Calculated properties

WMo3Te8 in Imm2 (+1.5% uniaxial strain along [001], other dimensions held) was studied in GGA-PBE, where its calculated smallest direct gap equals 0.832 eV. ordered In$_{0.5}$Ga$_{0.5}$N in P3m1 was studied in GFN1-xTB (tight binding), where its lowest optical phonon at the zone centre (negative if imaginary) equals 78.77 cm⁻¹. Within GGA-PBE, ordered WGe$_{0.5}$Si$_{1.5}$ in Imma (at 6 gigapascals) is found to have a volume of 14 Å³ per atom. ClCsI$_2$Sn in Pmmm was studied in GGA-PBE, where its longest distance from Cl to its first shell of neighbours equals 2.766 Å. Within GGA-PBEsol, Li3N-type sodium nitride (shear strain of +1.12% between the [0001] and [1$\bar{1}$00] directions) is found to have an energy relative to the unstrained cell of 0.075 meV/atom and a shear stress of 0.109 GPa. pyrochlore cadmium pyroniobate was studied in GGA-PBE (remark: doubtful: it includes the strain energy of another functional's geometry), where its energy of formation equals -2.1 eV per atom. Within GGA-PBE, Ga$_3$InN$_3$Sb in Pmm2 (+1.6% [100] uniaxial strain) is found to have a density of states within about 0.2 eV of the Fermi level of 0.135 states/eV per atom, an energy relative to the unstrained cell of 1.362 meV/atom and a uniaxial stress, positive in tension of 1.837 GPa. TiWMoC2 in R3m was studied in GGA-PBEsol, where its energy of formation equals -0.3 eV per atom. Within GFN1-xTB (tight binding), AlGa$_5$N$_6$ in Cm (biaxial ε$_∥$ = +2.4%, (001) plane) is found to have a volume of 13 Å³ per atom. Within GGA-PBE, carbon (C) in Fd$\bar{3}$m (biaxial ε$_∥$ = +0.5%, (001) plane) (remark: without LO-TO splitting) is found to have a top optical phonon of 1283 cm⁻¹. Measurements on unstrained C (diamond, Fd-3m) find a highest zone-centre phonon of 1333 cm⁻¹ (single crystal, confocal micro-Raman). Cd$_2$MgSe$_4$Zn in Amm2 (-3.6% [100] uniaxial strain) was studied in GGA-PBEsol, where its energy relative to the unstrained cell equals 5.750 meV/atom and its uniaxial stress, positive in tension equals -1.896 GPa. Within PBE+D3(BJ), ordered Sn$_{0.5}$Ge$_{0.5}$S$_2$ in P2/m (shear strain of +4.5% between the [010] and [001] directions) is found to have an energy relative to the unstrained cell of 6.837 meV/atom and a shear stress of 2.325 GPa. tin (Sn) in Imma was studied in GGA-PBE, where its volume equals 29 Å³ per atom. Measurements on Sn (I41/amd) find a volume of 27.05 Å³/atom (diffraction). wurtzite silicon carbide (-1.5% [0001] uniaxial strain) was studied in GGA-PBEsol, where its mean electron mass equals 0.35 electron masses. Experiment gives unstrained SiC (α, P63mc) an electron mass of 0.6 m_e (averaged effective mass). Within LAK, ordered Hf$_{0.5}$Zr$_{0.5}$C in P4/mmm (remark: doubtful: it includes the strain energy of another functional's geometry) is found to have an energy relative to the R-3m order of 2.666 meV/atom. Within GGA-PBEsol, ScInN2 in Pmn21 (+2.4% uniaxial strain along [001], other dimensions held) is found to have a lowest optical phonon at the zone centre (negative if imaginary) of 95.42 cm⁻¹, a mean electronic relative permittivity of 7.067 and a long-wavelength refractive index (mean over directions) of 2.659. Within GGA-PBE, Sr2MnCoO6 in P4/mmm (-1.5% biaxial strain in the (110) plane) is found to have a density of states within about 0.2 eV of the Fermi level of 0.589 states/eV per atom, a spin polarisation near the Fermi level of 5.04 %, a largest spin moment on one atom of 2.302 μB, an energy relative to the unstrained cell of 4.921 meV/atom and a mean in-plane stress, positive in tension of -4.849 GPa. Within LDA, Ge$_2$MgN$_4$Sn in Cm is found to have a mean electron mass of 0.55 electron masses. marcasite-type iron diphosphide in Pnnm was studied in GGA-PBEsol, where its bulk modulus equals 201 GPa. Within MACE-MPA-0+D3(BJ) (machine-learned potential), AsGa$_4$P$_2$Sb in R3m (at the lattice parameters of In$_4$P$_2$AsSb) is found to have a shear modulus (Hill average) of 24.92 GPa, a Young's modulus (Hill average) of 52.08 GPa, an elastic constant C11 of 56.60 GPa, an elastic constant C12 of 5.06 GPa, an elastic constant C13 of -0.81 GPa and an elastic constant C33 of 52.27 GPa. Within HSE06@PBE, ordered RuGe$_{0.5}$Si$_{0.5}$ in P2$_1$ (-2.25% [010] uniaxial strain) (remark: doubtful: the gap is so narrow that the bands may be crossed or inverted) is found to have a calculated smallest direct gap of 0.251 eV. Measurements on unstrained RuGe0.5Si0.5 (alloy, P213) find a band gap of 0.2 eV (electrical transport). Within SevenNet-l3i5 (machine-learned potential), AlGa$_4$InP$_6$ in P3m1 is found to have a shear modulus (Hill average) of 36.73 GPa, a Young's modulus (Hill average) of 93.52 GPa, an elastic constant C11 of 118.6 GPa, an elastic constant C12 of 43.62 GPa, an elastic constant C13 of 37.19 GPa and an elastic constant C33 of 147.0 GPa. GaGe$_2$SbTe$_5$ in P3m1 (biaxial ε$_∥$ = -1.6%, (0001) plane) was studied in rev-vdW-DF2, where its volume equals 28 Å³ per atom. Within LAK, SrAgMnAs2 in I-4m2 (remark: doubtful: it includes the strain energy of another functional's geometry) is found to have an energy of formation of -0.6 eV per atom.